AgSb₂Te₄ (space group R3m) | r²SCAN+D4 | V/N 29.5 Å³ per atom
LaIrGe₂ (space group Cmcm) | r2SCAN meta-GGA | V/N 20.9 Å³ per atom
CsSc₄Ru₂Te₂ (space group P4/mmm) | DFT (PBE) | V/N 27.5 Å³ per atom
CsNaMg₂H₆ (space group Fm3̄m) | r2SCAN meta-GGA | V/N 13.4 Å³ per atom
defect chalcopyrite ZnGa₂S₄ | r²SCAN+rVV10 | V/N 20.6 Å³ per atom
La₅Si₃N₉ (space group Cmce) | r2SCAN meta-GGA | V/N 14.4 Å³ per atom
RhIrGa₂ (space group P4/mmm) | DFT-LDA | V/N 13.3 Å³ per atom
ZrNi₄In (space group F4̄3m) | r2SCAN meta-GGA | V/N 13.5 Å³ per atom
RhPdAl₂ (space group Fm3̄m) | r2SCAN meta-GGA | V/N 13.7 Å³ per atom
LiYF₄ (space group I4₁/a) | rVV10 | V/N 12.2 Å³ per atom; vs measured: volume 11.93 Å³/atom (diffraction)
NaNO₂ (space group Imm2) | r2SCAN meta-GGA | V/N 12.9 Å³ per atom; vs measured: volume 13.83 Å³/atom (diffraction)
Na₂Ba₄V₂O₉(O₂) (space group P1̄) | r²SCANh | V/N 16.6 Å³ per atom
HfAgGa (space group P6̄m2) | r2SCAN meta-GGA | V/N 17.8 Å³ per atom
NdIrSi (space group I4₁md) | r2SCAN meta-GGA | V/N 21.0 Å³ per atom
IrAs (space group P6₃/mmc) | DFT (PBE) | V/N 16.9 Å³ per atom
DyNiPt3Al5 (space group P3m1) | r2SCAN meta-GGA | V/N 17.4 Å³ per atom
PbI₂ (space group P6₃/mmc) | r²SCAN+rVV10 | V/N 41.8 Å³ per atom; vs measured: PbI2 (R-3m): volume 41.84 Å³/atom (diffraction)
PbFeO₃ (space group R3) | r²SCAN+U | V/N 12.3 Å³ per atom
Sr₂Cu₂O₅ (space group P4/mmm) | r2SCAN meta-GGA | V/N 12.3 Å³ per atom
ilmenite-type CuVO3 (space group R-3) | r²SCAN+U | V/N 9.9 Å³ per atom
Mg₂ZnF₆ (space group P4₂/mnm) | r2SCAN meta-GGA | V/N 11.1 Å³ per atom
cubic Laves phase HoAl₂ | r2SCAN meta-GGA | V/N 19.8 Å³ per atom
CsPd₂P₂ (space group I4/mmm) | r²SCAN+rVV10 | V/N 23.6 Å³ per atom
Cd₃GeO₅ (space group P4/nmm) | r²SCAN+rVV10 | V/N 13.5 Å³ per atom